First-principles data

| crystal | space group | functional | volume [Å³ per atom] | observed |
|---|---|---|---|---|
| N-phase NbNaO3 | - | r²SCAN | 12.0 | volume 11.93 Å³/atom (84 K, diffraction) |
| MgB3O3(OH)5·5H2O | P-1 | r2SCAN+rVV10 | 7.5 | - |
| Zr2N2Te | C2/c | r²SCAN | 19.5 | - |
| PdMn3Ge4 | R3 | r²SCAN | 14.8 | - |
| Bi2ZrCa | P-3m1 | r2SCAN+rVV10 | 30.1 | - |
| Zn4Ir2Ni3GeSb | P3m1 | r²SCAN | 14.4 | - |
| SnNi6Te2 | I4mm | PBEsol | 14.8 | - |
| Sn5Nb16C12 | P-6m2 | r2SCAN+rVV10 | 13.8 | - |
| AlMg2AgTe4 | I-4 | r²SCAN | 32.3 | - |
| Ni5Zn4Si2 | Immm | r²SCAN | 12.0 | - |
| columbite IrO2 | - | r²SCAN | 10.5 | IrO2 (P42/mnm): volume 10.68 Å³/atom (diffraction) |
| PbAl2S3 | P-3m1 | r²SCAN | 23.0 | - |
| Mn2La2BaO7 | I4/mmm | r²SCAN | 13.3 | - |
| delafossite FeCuO2 | - | r²SCAN | 11.3 | volume 11.41 Å³/atom (diffraction) |
| Sn3PdK | I4mm | r²SCAN | 26.9 | - |
| Cd3MgCa8As4Te6 | Pm | r2SCAN+rVV10 | 28.1 | - |